Calculated properties

With SevenNet-0 (machine-learned potential), we obtain for orthorhombic TiNbSi4 (No. 38) a compression modulus of 145 GPa.
Experiment gives HfO2 (PbCl2 type, Pnma) a bulk modulus of 340 GPa. Calculations on HfO2 (Pca21) with SevenNet-l3i5+D3(BJ) (machine-learned potential) yield a compression modulus of 217 GPa.
With GFN1-xTB (tight binding), we obtain for monoclinic Pt5S4 (No. 14) a compression modulus of 133 GPa.
With GGA-PBEsol, we obtain for monoclinic La2ScYO6 (No. 14) a compression modulus of 156 GPa.
Calculations on rhombohedral MgHg3S3Se (No. 160) with PET-OMat-S (machine-learned potential) yield a compression modulus of 48 GPa.
Experiment gives CdSe (P63mc) a bulk modulus of 55 GPa. With PBEsol+D3(BJ), we obtain for zinc-blende CdSe (F-43m) a compression modulus of 59 GPa.
In experiments on GeTe (R3m), the bulk modulus is 36.7 GPa (resonant ultrasound spectroscopy at room temperature). With r²SCAN, we obtain for cubic GeTe (Fm-3m) a compression modulus of 53 GPa.
With PET-OMAD-S (machine-learned potential), we obtain for tetragonal TiWAl6 (No. 123) a compression modulus of 125 GPa.
Calculations on orthorhombic TaW3Se8 (No. 25) with GFN1-xTB (tight binding) yield a compression modulus of 56 GPa.
Calculations on cubic TiNi3 (No. 221) (cell parameters taken from FeNi3) with SevenNet-0 (machine-learned potential) yield a compression modulus of 252 GPa.
With Stillinger-Weber (force field), we obtain for rhombohedral Cd3ZnSeTe3 (No. 160) a compression modulus of 49 GPa.
With GGA-PBEsol, we obtain for orthorhombic TiSnO4 (No. 65) a compression modulus of 209 GPa.
With GGA-PBE, we obtain for In2GaP3 (P3m1) (on the lattice of In2GaAs3) a compression modulus of 34 GPa.
With r²SCAN, we obtain for ThPt2 (Fd-3m) a compression modulus of 185 GPa.
Calculations on rhombohedral Co3Pd (No. 166) with EAM (force field) yield a compression modulus of 177 GPa.
With GGA-PBE, we obtain for cubic LaIn3 (No. 221) a compression modulus of 49 GPa.
Measurements on LaAl2 (Fd-3m) find a bulk modulus of 69 GPa. With GGA-PBEsol, we obtain for cubic Laves phase LaAl2 (No. 227) a compression modulus of 72 GPa.
Calculations on tetragonal CdMg3SeTe3 (No. 123) with PET-OMat-S (machine-learned potential) yield a compression modulus of 52 GPa.
With GGA-PBE, we obtain for cubic CrH2 (No. 225) (remark: not the ground state) a compression modulus of 172 GPa.
Calculations on TcN (Pm-3m) with GGA-PBE yield a compression modulus of 327 GPa.
Calculations on PbMgSeTe (R3m) with PET-OMat-S (machine-learned potential) yield a compression modulus of 44 GPa.
Experiment gives Ni (Fm-3m) a bulk modulus of 188 GPa (fcc, 0 K). Calculations on Ni (Fm-3m) with r²SCAN yield a compression modulus of 218 GPa.
Calculations on trigonal Ga4TeSe2S (No. 156) (25% unlike-species pairs, P3m1 ordering) with SevenNet-0+D3(BJ) (machine-learned potential) yield a compression modulus of 28 GPa.
With SevenNet-l3i5 (machine-learned potential), we obtain for CdZnSnGeO6 (R3) a compression modulus of 143 GPa.
With PET-OMat-S (machine-learned potential), we obtain for cubic LiAlCo4Se8 (No. 216) a compression modulus of 71 GPa.
Calculations on BaGa2Al2 (Imm2) with MACE-MPA-0 (machine-learned potential) yield a compression modulus of 50 GPa.
Experimentally, HfGeO4 (I41/a) has a bulk modulus of 242 GPa (high-pressure angle-dispersive powder X-ray diffraction). With DFT-LDA, we obtain for tetragonal HfGeO4 (No. 119) a compression modulus of 201 GPa.
Calculations on rhombohedral Ag2TaNbO6 (No. 146) with MACE-MPA-0 (machine-learned potential) yield a compression modulus of 124 GPa.
Calculations on trigonal Al3Ga3N4As2 (No. 156) with PET-MAD-S 1.6 (machine-learned potential) yield a compression modulus of 128 GPa.
With GGA-PBE, we obtain for monoclinic InSc2AlN4 (No. 10) a compression modulus of 197 GPa.
Calculations on orthorhombic TaNbHfN3 (No. 38) with SevenNet-0 (machine-learned potential) yield a compression modulus of 292 GPa.
With MACE-MPA-0 (machine-learned potential), we obtain for orthorhombic W5Ge3Si7 (No. 42) a compression modulus of 260 GPa.